DFT results

Calculations on BaW2Se6 (C2/m) with LDA yield a mean electron mass of 0.39 m_e.

Calculations on ideal beta-cristobalite GaPO4 with optB86b-vdW yield a calculated band gap of 4.29 eV. In experiments on GaPO4 (P3121), the band gap is 7.1 eV.

With r2SCAN, we obtain for ordered In0.25Ga0.5Al0.25Sb (P-42m) a lowest optical phonon at the zone centre (negative if imaginary) of 48.82 cm⁻¹.

Calculations on BeZnS2 (Pmc21) with PBEsol yield a lowest optical phonon at the zone centre (negative if imaginary) of 76.36 cm⁻¹, a mean electronic relative permittivity of 5.739, a mean lattice thermal conductivity at 300 K of 24.19 W/(m K), a mean lattice thermal conductivity at 300 K with a single isotope of each element of 25.86 W/(m K) and a long-wavelength refractive index (mean over directions) of 2.396.

With r2SCAN, we obtain for Lu2ScInN4 (P4/mmm) a hole mass (harmonic mean over directions) of 0.227 m_e.

Calculations on ordered Mg0.2Hg0.4Zn0.4S (Imm2) with r2SCAN yield a lowest optical phonon at the zone centre (negative if imaginary) of 12.52 cm⁻¹.

With PET-MAD-S 1.6 (machine-learned potential), we obtain for Mg6SnS8 (Fm-3m) a shear modulus (Hill average) of 46.23 GPa, a Young's modulus (Hill average) of 112.9 GPa, an elastic constant C11 of 125.3 GPa, an elastic constant C12 of 38.40 GPa, an elastic constant C44 of 48.18 GPa and a Poisson's ratio (Hill average) of 0.221.

With r²SCAN+D3(BJ), we obtain for MgNb2O2F8 (C2/m) a highest zone-centre vibration of the computed cell of 1038 cm⁻¹.

Calculations on AgYPd2 (P4/mmm) with PBEsol yield a density of states within about 0.2 eV of the Fermi level of 0.326 states/eV per atom, a mean Fermi velocity of 5.496 10⁵ m/s, a shear modulus (Hill average) of 38.09 GPa, a Young's modulus (Hill average) of 103.4 GPa, an elastic constant C11 of 143.7 GPa and an elastic constant C12 of 125.6 GPa.

Calculations on BaSr2S3 (Immm) with PBEsol yield a volume of 29.8 Å³/atom.

With GW (G₀W₀@PBE), we obtain for CsHO (Cmc21) ((001) biaxial strain, ε = +3%) a calculated band gap of 5.77 eV.

With PBEsol, we obtain for zinc-blende MgS (remark: without LO-TO splitting) a top optical phonon of 334 cm-1. In the lab, MgS (Fm-3m) shows a highest zone-centre phonon of 240 cm⁻¹ (infrared spectroscopy).